1. cubic AgBiS2 in No. 227: hybrid DFT (HSE06) calculated band gap 1.4 eV [measured: AgBiS2 (cubic distorted rocksalt, Fm-3m): optical gap = 0.9 eV (bulk)]
2. Cs3GaWO6 in P2/m: DFT (r2SCAN) electronic permittivity 2.78, lowest optical vibration at Γ -51 cm⁻¹, highest vibration at Γ, with the longitudinal shift 947 cm⁻¹
3. tetragonal AgCdVO4 in No. 82: TASK calculated excess of the least direct gap over the band gap in TASK 0.25 eV
4. PrAgAs2 in Pnma: DFT (r2SCAN) (remark: 4f moments left out) magnetic moment 0.0 μB/atom
5. tetragonal CuInTe2 in No. 122: r²SCAN, averaged at 300 K mean hole mass 0.524 mₑ [measured: hole mass = 0.78 m_e (single crystal, density-of-states mass from hole concentration against temperature)]
6. rhombohedral Y2PoS in No. 166: DFT-PBEsol resistivity at 300 K of a square wire 8 nm wide 111.5 μΩ cm
7. CsSnI3 in Pmmm: hybrid DFT (HSE06) calculated band gap 1.7 eV
8. cubic CsAg3TiS4 in No. 215: r²SCAN+rVV10 formation energy -0.8 eV/atom